When skutterudite CoP3 is calculated with RPBE, the formation enthalpy is -0.46 eV per atom. In experiments on it, the formation enthalpy is -65 kcal/mol, or -0.705 eV/atom (298 K). When Eu2O6S [C2/c] is calculated with hybrid DFT (HSE06), the mean atomic volume is 12.4 Å^3/atom. Experiment gives it a volume of 12.36 Å³/atom (diffraction). When K2ZnSn2Se6 [P4/ncc] is calculated with RPBE (remark: it relaxed far from the starting structure), the formation enthalpy is -0.72 eV per atom. We ran SCAN on Nb2CAs MAX phase [P63/mmc] and found that its isotropic shear modulus is 129 GPa, its E (polycrystalline average) is 324 GPa, its ν (polycrystalline) is 0.251, its elastic stiffness c11 is 348 GPa, its elastic stiffness c12 is 117 GPa and its elastic stiffness c13 is 164 GPa. When P2S6Zn2 [C2/m] is calculated with DFT (r2SCAN), the mean atomic volume is 20.8 Å^3/atom. We ran G0W0@PBE on Al2O4Sr [P2_1] (geometry optimized with r2SCAN) and found that its calculated VBM–CBM gap is 7.00 eV. When it is measured, the optical gap is 6.5 eV (onset of fundamental absorption in VUV spectra). When Au2Lu [I4/mmm] is calculated with hybrid DFT (HSE06), the formation enthalpy is -0.86 eV per atom. When spinel CuRh2S4 [Fd-3m] is calculated with DFT-PBEsol, the a-axis lattice constant is 9.718 Å. Experimentally, CuRh2S4 (Fd-3m) has a = 9.79 Å (cubic spinel, ceramic, X-ray diffraction). When Heusler MnNi2Sn is calculated with DFT (r2SCAN), the net magnetic moment μ is 1.10 Bohr magnetons per atom. Experimentally, it has a saturation moment per atom of 1.05 μB (L21, spontaneous magnetisation at 4.2 or 5 K). When BaCu2GeS4 [P3_121] is calculated with optB86b-vdW, the mean atomic volume is 21.6 Å^3/atom. In experiments on BaCu2GeS4 (P31), the volume is 21.65 Å³/atom (diffraction). We ran DFT (r2SCAN) on pyrite-type OsTe2 and found that its a-axis lattice constant is 6.465 Å. Measurements on it find a = 6.37 Å (C2 (pyrite type)). When clinopyroxene CrGe2LiO6 [P2_1/c] is calculated with HSEsol, the mean atomic volume is 10.6 Å^3/atom. Experimentally, CrGe2LiO6 (P21/c) has a volume of 10.79 Å³/atom (295 K, diffraction). When Cs2MgSn3Se8 [P212121] is calculated with MS2, the calculated VBM–CBM gap is 1.72 eV. Measurements on Cs2MgSn3Se8 (P212121) find a band gap of 1.92 eV (orthorhombic). We ran BEEF-vdW on C15 Fe2Y [Fd-3m] and found that its Y spin moment is 0.42 Bohr magnetons and its Fe spin moment is 2.27 Bohr magnetons. Experiment gives Fe2Y (Fd-3m) an ordered moment of 1.77 μB (MgCu2 type, for Fe). We ran vdW-DF3-opt2 on B4Nd [P4/mbm] and found that its mean atomic volume is 10.7 Å^3/atom. In the lab, B4Nd (P4/mbm) shows a volume of 10.56 Å³/atom (diffraction). When alpha-ClCs is calculated with r2SCAN0 (remark: of the electrons alone, at long wavelengths), the refractive index is 1.62 and the optical birefringence is 0.000. In experiments on it, the refractive index is 1.61.